Calculated properties

With vdW-DF3-opt2, we obtain for orthorhombic Pb<sub>4</sub>V<sub>2</sub>O<sub>21</sub>Se<sub>6</sub> in Fdd2 a V/N of 14.9 A^3/atom. As measured, it has a volume of 15.07 Å³/atom (296 K, diffraction).
Calculations on orthorhombic NaB<sub>15</sub> in Imma with r2SCANh yield a calculated direct band gap of 0.41 eV.